First-principles data

Cu2IBr [P-4m2] by PBEsol -> mean atomic volume 24 Å³ per atom
Rh [Fm-3m] by MEAM (force field) -> mean atomic volume 14 Å³ per atom; vs observed: volume 13.75 Å³/atom (diffraction)
HfZrGeSiO8 [I-4] by MACE-MPA-0+D3(BJ) (machine-learned potential) -> mean atomic volume 10 Å³ per atom
4Ha-NbSe2 by r2SCAN+D3(BJ) -> mean atomic volume 22 Å³ per atom; vs observed: volume 21.56 Å³/atom (diffraction)
CoB [Pnma] by SevenNet-0 (machine-learned potential) -> mean atomic volume 8 Å³ per atom; vs observed: volume 7.86 Å³/atom (diffraction)
Al6As2PSb3 [Cm] by MACE-MPA-0 (machine-learned potential) -> mean atomic volume 26 Å³ per atom
Cs2TeI6 [Fm-3m] by PBEsol -> mean atomic volume 43 Å³ per atom
Os [Cmcm] by PET-MAD-S 1.6 (machine-learned potential) -> mean atomic volume 14 Å³ per atom; vs observed: Os (P63/mmc): volume 13.99 Å³/atom (diffraction)
CdTl4As4Se [R3m] by PBE -> mean atomic volume 32 Å³ per atom
Tl2Al2P2SbAs [Pm] by PBEsol -> mean atomic volume 26 Å³ per atom
Pb2GaNbO6 [P4/mmm] by PBEsol -> mean atomic volume 13 Å³ per atom
CuAg2TeS3Cl [Cm] by PBE+D3(BJ) -> mean atomic volume 23 Å³ per atom